DFT results

Task: estimate the GGA-PBE result for cubic AlN in F-43m, No. 216 (+2% [001] uniaxial strain).
Answer: static ε_r 9
Experimentally, AlN (F-43m) has a static permittivity of 8.07 (film, from the ellipsometric dielectric function).

Q: What does r²SCAN give for double perovskite Ba2YNbO6?
A: The static ε_r is 54.
Experiment gives Ba2YNbO6 (Fm-3m) a static permittivity of 33 (at 1 MHz).